AlGaS$_{2}$Se (Cmc2$_{1}$), +0.8% biaxial strain parallel to (010) by r2SCAN+D3(BJ) => volume 20.7 Å^3/atom
Bi$_{2}$Sb$_{2}$Se$_{3}$Te$_{3}$ (P2/m) by HLE16 => m$_{e}$* 0.20 m_e
MgMn5Se6 (P-62m) by HSE06 hybrid DFT => total magnetic moment per atom 2.08 Bohr magnetons per atom
In$_{3}$Pu (P4/mmm), +2.4% biaxial strain parallel to (001) by PET-OMat-S (machine-learned potential) (remark: not the ground state) => volume 26.0 Å^3/atom
KBrI6 (C2/m) by HSE06 hybrid DFT => m$_{e}$* 0.23 m_e
O$_{9}$P$_{2}$Ti$_{2}$ (P2$_{1}$/c), ε_[010] = -0.8%, uniaxial by DD-RSH-CAM => theoretical smallest direct gap 7.455 eV
AuCo$_{5}$ (Cmmm), same cell size and shape as Pd$_{5}$Au by GGA-PBEsol => total magnetic moment per atom 1.52 Bohr magnetons per atom
Ag$_{3}$NaTe$_{4}$V (P$\bar{4}$3m) by r2SCAN meta-GGA => density 5.300 g/cm³, average nearest-neighbor distance 2.725 angstrom, lattice parameter a 6.577 angstrom, ⟨d$_{NN}$⟩ (V site, 4-fold coordination) 2.622 angstrom
n = 2 Ruddlesden–Popper O$_{7}$Sr$_{3}$Ti$_{2}$, -1.5% biaxial strain parallel to (110) by GGA-PBEsol => hole conductivity effective mass (directional harmonic mean) 1.351 m_e, strain energy E$_{s}$ 6.065 meV atom⁻¹, average in-plane stress (tensile positive) -4.947 GPa
Ba2UMgS6 (Fm-3m) by MGGAC => hole conductivity effective mass (directional harmonic mean) 0.686 m_e
CrPb (P2$_{1}$3) by GGA-PBEsol (remark: not the ground state) => D(E) averaged from about 0.2 eV below to about 0.2 eV above E$_{F}$ 1.011 states/eV per atom, spin polarization near the Fermi level -19.18 %, largest local magnetic moment (spin contribution) 3.281 μ_B
Ga$_{2}$Pb (I4/mmm) by GGA-PBEsol (remark: doubtful) => mean magnitude of the group velocity on the Fermi surface 13.03 10⁵ m/s
BaBiO$_{6}$ScSr (R3) by QSGW => theoretical bandgap 5.07 eV
Al$_{2}$Au$_{3}$GaHf$_{3}$Zn$_{3}$ (P$\bar{1}$) by r2SCAN meta-GGA => volume 16.9 Å^3/atom
O$_{6}$Pt$_{2}$Sr (P$\bar{3}$1m) by HSE06 hybrid DFT => theoretical bandgap 0.00 eV
SrAg2Sn2 (Pmmn) by DFT-LDA => volume 23.9 Å^3/atom; vs experimental value: SrAg2Sn2 (I4/mmm): volume = 25.58 Å³/atom (diffraction)
Se$_{8}$SnW$_{3}$ (Imm2) by r2SCAN+D3(BJ) => density 8.151 g/cm³, average nearest-neighbor distance 2.552 angstrom, lattice parameter a 3.364 angstrom, b lattice parameter 25.76 angstrom, unit cell dimension c 6.122 angstrom, ⟨d$_{NN}$⟩ (Sn site, 6-fold coordination) 2.690 angstrom
AlGaRe$_{2}$Si$_{2}$ (Pmma) by PET-OMAD-S (machine-learned potential) => E − E(P4mm ordering) 7.760 meV atom⁻¹
NiSiZr (P$\bar{6}$2m) by DFT-LDA => D(E) averaged from about 0.2 eV below to about 0.2 eV above E$_{F}$ 0.551 states/eV per atom
HfIn$_{2}$Ru$_{8}$Sc$_{5}$ (P2/m) by GGA-PBEsol => Debye temperature derived from elastic moduli 370.6 K
Ag$_{2}$GeNaSi (I4mm) by PET-OMat-S (machine-learned potential) => lowest optical-branch frequency at the BZ center (negative for an imaginary mode) 61.91 cm⁻¹
C$_{2}$N$_{2}$TaTi$_{3}$ (R$\bar{3}$m) by r2SCAN meta-GGA => D(E) averaged from about 0.2 eV below to about 0.2 eV above E$_{F}$ 0.351 states/eV per atom
rock-salt TaC (Fm-3m) by WC => D(E) averaged from about 0.2 eV below to about 0.2 eV above E$_{F}$ 0.312 states/eV per atom, mean magnitude of the group velocity on the Fermi surface 9.629 10⁵ m/s
CrCu$_{2}$Se$_{4}$Si (I$\bar{4}$2m) by r2SCAN meta-GGA => total magnetic moment per atom 0.50 Bohr magnetons per atom